crystal & symmetry & system & theory & result & expt. \\
\hline
NaAgCl2 & P4/mmm & - & PET-OMat-S (machine-learned potential) & energy of formation -1.3 eV/atom & - \\
Cu3BiS3 & P212121 & - & PBE & lattice constant a 6.888 Å; lattice constant b 7.719 Å; lattice constant c 10.40 Å; density 5.952 g/cm³; mean distance to the nearest neighbour 2.314 Å; shortest distance from S to its first shell of neighbours 2.255 Å & a = 6.716, b = 7.723, c = 10.395 Å (diffraction, on the paper's own axes), density 6.19 g/cm³ (wittichenite, synthetic) \\
PbSrHfSnO6 & Pmmm & under 12 GPa & HSE06@PBE & computed band gap 4.7 eV & - \\
Nb4VN5 & I4/mmm & +3% biaxial strain in (100), no Poisson relaxation & PBEsol & density of states within about 0.2 eV of the Fermi level 0.563 states/eV per atom; spin polarisation near the Fermi level 18.85 %; largest spin moment on one atom 1.057 μB; energy relative to the unstrained cell 37.33 meV/atom; mean in-plane stress, positive in tension 18.16 GPa & - \\